| formula | symmetry | lab value | functional | theoretical band gap [eV] |
|---|---|---|---|---|
| CsCdBr3 | P63/mmc | optical gap 4.1 eV (experimental value quoted from earlier work) | PBE | 2.92 |
| trigonal Gd2NH2F | P-3m1 | - | r²SCAN | 2.11 |
| orthorhombic PdOs6Re3 | Amm2 | - | r²SCAN | 0.00 |
| Tl2HgI4 | Pbam | - | r2SCAN+rVV10 | 1.58 |